When hexagonal TiWGe in P-62m, hexagonal (at p = 6 GPa) is calculated with SCAN, the near-Fermi-level density of states (DOS, window half-width ≈ 0.2 eV) is 0.775 states/eV per atom. We ran PBEsol on Si9C in Cm and found that its mean distance between the Si site and its first-shell neighbors is 2.287 Å. When NbMoCr2Al2C2 in P3m1 is calculated with SevenNet-l3i5 (machine-learned potential), the mean atomic volume is 12.8 Å³/atom. When trigonal TiO2 in P3_221, trigonal ((0001) in-plane biaxial strain of +1.6%) is calculated with PBE, the mean atomic volume is 20.4 Å³/atom. As measured, unstrained TiO2 (P42/mnm) has a volume of 10.41 Å³/atom (diffraction). When orthorhombic Na4AgCl5 in Immm, orthorhombic is calculated with PBE, the m_e* is 0.45 m₀. When monoclinic HfSiO4 in C2, monoclinic is calculated with PBE, the ΔE_f is -3.02 eV per atom. In the lab, HfSiO4 (hafnon (zircon structure), I41/amd) shows a formation enthalpy of -2050.6 kJ/mol (298 K, drop solution calorimetry). When Cu2InGaO4 in P2/m (on the lattice of Cu2InAlO4) is calculated with PBEsol (remark: without LO-TO splitting), the highest phonon wavenumber at q = 0 (without LO–TO splitting) is 721 cm-1. We ran RPBE on LaFe4P12 in Im-3 and found that its near-Fermi-level density of states (DOS, window half-width ≈ 0.4 eV) is 0.307 states/eV per atom. When zircon-type ScPO4 in I41/amd (-1.5% uniaxial strain along [110]) is calculated with PBEsol, the m_h* (harmonic average over directions) is 2.393 m₀, the ΔE vs. the undeformed cell is 0.892 meV atom⁻¹ and the tension-positive uniaxial stress is -1.700 GPa. We ran PBE on monoclinic Hg4SSeTe2 in Pm, monoclinic (at p = 1.5 GPa) and found that its mean atomic volume is 31.5 Å³/atom. We ran PBE on orthorhombic ordered Ta0.5Nb0.5P in Imm2, orthorhombic (-0.5% [100] uniaxial strain) and found that its theoretical electronic band gap is 0.00 eV. We ran LDA on monoclinic InGa5P6 in Cm, monoclinic (remark: doubtful: it includes the strain energy of another functional's geometry) and found that its ΔE_f is -0.33 eV per atom. We ran PBEsol on cubic LuAuSn in F-43m, cubic and found that its mean atomic volume is 23.6 Å³/atom. As measured, it has a volume of 23.58 Å³/atom (diffraction). We ran PBE+U on rhombohedral Ag3Co3CrO8 in R-3m, rhombohedral and found that its ΔE_f is -1.10 eV per atom. We ran GFN1-xTB (tight binding) on rhombohedral ordered Sn0.375Si0.625 in R3m, rhombohedral ((0001) in-plane biaxial strain of +0.8%) and found that its ΔE vs. the undeformed cell is 1.046 meV atom⁻¹ and its mean in-plane normal stress in the tension-positive convention is 0.854 GPa. We ran SevenNet-l3i5 (machine-learned potential) on rhombohedral Cr6PGe5 in R32, rhombohedral (remark: doubtful: it relaxed to a cell whose proportions differ from the given one's by over 8%; without LO-TO splitting) and found that its highest phonon wavenumber at q = 0 (without LO–TO splitting) is 321 cm-1.